Q: What does PBE+D3(BJ) give for rhombohedral S4Se3Zn7 (No. 160)?
A: The calculated smallest direct gap is 1.507 eV.

Task: estimate the HSE06@PBE result for 3C-CSi (+3% uniaxial strain along [110], other dimensions held).
Answer: calculated smallest direct gap 5.439 eV
Experimentally, unstrained CSi (cubic, F-43m) has a smallest direct gap of 6.0 eV (300 K).

Task: estimate the GW (G₀W₀@PBEsol) result for tetragonal AlInPSb (No. 115).
Answer: calculated smallest direct gap 0.594 eV

Q: What does HSE06 give for vacancy-ordered double perovskite Cl6Cs2Te (No. 225) (-1.6% uniaxial strain along [110])?
A: The calculated smallest direct gap is 3.715 eV.

Q: What does PBEsol0 give for rhombohedral ClCuLaSb (No. 160)?
A: The calculated smallest direct gap is 2.906 eV.

Q: What does HSEsol give for cubic Br4CuNa3 (No. 215)?
A: The calculated smallest direct gap is 3.385 eV.

Task: estimate the PBEsol result for trigonal Al2GaN3 (No. 156).
Answer: calculated smallest direct gap 2.931 eV
As measured, Al2GaN3 (alloy, P63mc) has a band gap of 4.87 eV (film, optical transmittance and reflectance).

Task: estimate the PBE0 result for rhombohedral Sb2Se2Te (No. 160) (remark: doubtful: the step to a band edge, which was taken from another method's bands, may not hold here).
Answer: calculated smallest direct gap 0.669 eV

Q: What does GW (G₀W₀@PBE) give for trigonal AlBN2 (No. 156)?
A: The calculated smallest direct gap is 6.461 eV.

Task: estimate the r²SCAN result for cubic K2O6SbTa (No. 225).
Answer: calculated smallest direct gap 3.281 eV

Task: estimate the PBE result for trigonal CaCl6PbSn (No. 149) (+1.2% biaxial strain in the (0001) plane).
Answer: calculated smallest direct gap 2.893 eV

Q: What does vdW-DF-cx give for trigonal GeO4Si (No. 150) (at 3 GPa)?
A: The calculated smallest direct gap is 4.210 eV.